DFT (r2SCAN) run on TeO2 (Pbcn) finished: cell volume per atom = 17.8 Å³/atom [experiment: TeO2 (P41212): volume = 14.66 Å³/atom (diffraction)]
r2SCAN+rVV10 run on Mg2Ti2Se5 (P21/m) finished: cell volume per atom = 20.4 Å³/atom
r2SCAN+rVV10 run on Ca3MgSe4 (Pm-3m) finished: cell volume per atom = 24.6 Å³/atom
r2SCAN+U run on CuHfO3 (P63mc) finished: cell volume per atom = 11.5 Å³/atom
DFT (r2SCAN) run on PtAu2ZrO5 (P4mm) finished: cell volume per atom = 15.8 Å³/atom
DFT (r2SCAN) run on Fe2Co4AlSi (P4/mmm) finished: cell volume per atom = 11.1 Å³/atom
DFT (r2SCAN) run on ordered MnCd0.5Zn0.5 (Fm-3m) finished: cell volume per atom = 16.1 Å³/atom
DFT (r2SCAN) run on Hf2Os5Al3 (R-3m), no spin finished: cell volume per atom = 15.0 Å³/atom